Formula, Symmetry, Method, Remark, Result, expt.
Li2GeN2, I4/mmm, HSE, -, calculated electronic band gap 2.18 eV, -
zinc-blende silicon carbide, -, GFN1-xTB (tight binding), without LO-TO splitting, highest-frequency Γ mode without LO–TO splitting 687 cm⁻¹, "highest zone-centre phonon 797.5 cm⁻¹ (3C (zinc blende), 292 K, FTIR reflectance)"
cadmium sulfide (CdS), #194, PET-OMAD-S (machine-learned potential), -, polycrystalline shear modulus in the Voigt-Reuss-Hill approximation 15.74 GPa; Young's modulus (Voigt–Reuss–Hill average) 44.25 GPa; energy difference ΔE with respect to the wurtzite phase 132.9 meV per atom; ν_VRH 0.405; longitudinal wave velocity of the polycrystalline aggregate 4.063 km s⁻¹; transverse acoustic velocity vT in polycrystalline form 1.621 km s⁻¹, "CdS (P63mc): Poisson's ratio 0.364 (isotropic average of measured elastic constants), longitudinal speed of sound 4.5 km/s (single crystal, 300 K, piezoelectrically active mode); CdS (hexagonal, P63mc): shear modulus 15 GPa (293 K, polycrystal average from single-crystal data), Young's modulus 42 GPa (polycrystal, 293 K); CdS (hexagonal, class 6mm, P63mc): transverse speed of sound 1800 m/s (piezoelectrically stiffened shear mode v4D)"
Mo3Ni, #221, r²SCAN, -, C44 139.1 GPa; ν_VRH 0.362; longitudinal wave velocity of the polycrystalline aggregate 5.964 km s⁻¹; transverse acoustic velocity vT in polycrystalline form 2.775 km s⁻¹; θD from elastic constants 383.4 K, -